First-principles data

We ran PBE on CrFeB2 (space group I41md) (-1% uniaxial strain along [110]) and found that its cell parameter a is 2.916 Å, its unit cell dimension c is 15.41 Å, its D_calc is 6.564 g/cm³, its average nearest-neighbor distance is 1.962 Å, its smallest first-neighbour distance of iron is 2.129 Å and its longest Fe bond length in the first coordination shell is 2.233 Å.
When VCl2 (space group C2/m) is calculated with PBE+D3(BJ), the electron effective mass is 1.69 m_e.
We ran LDA on In2SeS (space group P-6m2) and found that its bulk modulus is 35 GPa.
We ran BLYP on trigonal InGaAlN3 (space group No. 156) (remark: doubtful: it includes the strain energy of another functional's geometry) and found that its formation energy is -0.64 eV/atom.
When hexagonal Nb2W3C2N3 (space group No. 187) (biaxially strained by +2% in the (0001) plane, cell otherwise fixed) is calculated with PBEsol, the density of states within about 0.2 eV of the Fermi energy is 0.264 states/eV per atom.
We ran PBE on tetragonal Ni2Si (space group No. 139) and found that its lowest zone-center optical phonon frequency (negative if imaginary) is 213.7 cm^-1.
When LaPb2NbO6 (space group Amm2) is calculated with PBE, the formation energy is -2.25 eV/atom.
We ran PBEsol on Sb (space group Pm-3m) and found that its ⟨vF⟩ is 15.86 10⁵ m/s.
We ran PBE on monoclinic ordered ScTa0.5Nb0.5Ru2Si2 (space group No. 6) and found that its density of states within about 0.4 eV of the Fermi energy is 0.571 states/eV per atom.
When trigonal ordered Mg0.25Zn0.75O (space group No. 156) (biaxially strained by +2.4% in the (11-20) plane) is calculated with PBEsol, the ε⊥ (normal to the (11-20) plane) is -2.435 %.
When trigonal ordered MgS0.75Te0.25 (space group No. 156) is calculated with PET-MAD-S 1.6 (machine-learned potential), the atomic volume is 25.1 Å3/atom.
When rhombohedral ordered LiTa0.5Nb0.5O3 (space group No. 146) (strained +2.25% in shear between [11-20] and [0001]) is calculated with PET-MAD-S 1.6 (machine-learned potential), the energy difference ΔE with respect to the unstrained lattice is 1.080 meV per atom and the σ_shear is 1.531 GPa.
When tetragonal PdTiGe (space group No. 129) is calculated with SCAN, the density of states within about 0.2 eV of the Fermi energy is 0.729 states/eV per atom.
We ran WC on L10 FePd (space group No. 123) (spin-paired calculation) and found that its density of states within about 0.4 eV of the Fermi energy is 2.170 states/eV per atom.
When orthorhombic Au2InAs (space group No. 31) (with the lattice vectors of Pt2InAs) is calculated with LDA, the average nearest-neighbor distance is 2.629 Å and the avg. NN distance at the Au site (9 neighbors) is 2.758 Å.
When rhombohedral ordered ScIn0.5Al0.5O3 (space group No. 146) is calculated with mBJ (remark: doubtful), the hole conductivity effective mass (directional harmonic mean) is 2.215 m_e.
When WMo (space group Cmme) (at 12 GPa) is calculated with r2SCAN, the density of states within about 0.2 eV of the Fermi energy is 0.492 states/eV per atom and the ⟨vF⟩ is 7.937 10⁵ m/s.
When tetragonal Li2YInO4 (space group No. 119) is calculated with HSEsol, the calculated band gap Eg is 4.00 eV.
When SrCaTi2O6 (space group P4/mmm) is calculated with PBEsol, the calculated minimum direct band gap is 2.065 eV.
We ran revPBE on NaGaZr2O6 (space group P4/mmm) and found that its density of states within about 0.2 eV of the Fermi energy is 0.483 states/eV per atom.
We ran LDA on NbMo2CrN4 (space group P2/m) and found that its net magnetization is 0.00 Bohr magnetons per atom.
When orthorhombic AuSb4 (space group No. 68) is calculated with LDA (VWN), the calculated band gap Eg is 0.00 eV.
We ran GLLB-SC on tetragonal ordered ZnS0.5Se0.5 (space group No. 115) (biaxially strained by +1.5% in the (110) plane, cell otherwise fixed) and found that its electron effective mass is 0.15 m_e.
When alpha-NaCoO2 (uniaxial strain ε = -1.5% along [0001]) is calculated with PBEsol, the mean lateral strain ε_lat is 0.286 %.
When rhombohedral In2NAs (space group No. 160) (biaxially strained by -3% in the (0001) plane) is calculated with PBE, the cell parameter a is 3.808 Å, the unit cell dimension c is 20.41 Å, the D_calc is 6.193 g/cm³, the average nearest-neighbor distance is 2.302 Å, the smallest first-neighbour distance of nitrogen is 2.183 Å and the longest N bond length in the first coordination shell is 2.280 Å.
We ran PBE on MgO (biaxially strained by -1.5% in the (111) plane) and found that its atomic volume is 9.6 Å3/atom. Experimentally, unstrained MgO (Fm-3m) has a volume of 9.34 Å³/atom (diffraction).
We ran PBEsol on cubic Ti4C3N (space group No. 221) (biaxially strained by +0.8% in the (001) plane) and found that its atomic volume is 9.9 Å3/atom.
We ran PBEsol on Ga2AlPAs2 (space group Cm) and found that its electron effective mass is 0.09 m_e.
When NaLuS2 (space group R-3m) (+3.6% shear strain between [1-100] and [11-20]) is calculated with PBEsol+D3 (remark: doubtful), the electron effective mass is 0.45 m_e.
When FeCoNiAl (space group P4mm) (+3% shear strain between [100] and [001]) is calculated with LDA, the density of states within about 0.2 eV of the Fermi energy is 0.871 states/eV per atom, the ⟨vF⟩ is 2.480 10⁵ m/s, the spin polarization near the Fermi level is -58.29 % and the highest spin magnetic moment among all atomic sites is 2.912 μ_B.
When tetragonal ThSbTe (space group No. 129) (biaxially strained by -1% in the (100) plane) is calculated with r2SCAN, the unit cell dimension c is 9.084 Å, the D_calc is 8.891 g/cm³, the average nearest-neighbor distance is 3.233 Å, the smallest first-neighbour distance of tellurium is 3.290 Å, the longest Te bond length in the first coordination shell is 3.326 Å and the ε⊥ (normal to the (100) plane) is 1.000 %.
When orthorhombic Pb4Zr2Sb2O13 (space group No. 44) (uniaxial strain ε = -3.6% along [100]) is calculated with r2SCAN, the longest O bond length in the first coordination shell is 2.321 Å and the mean lateral strain ε_lat is 1.049 %.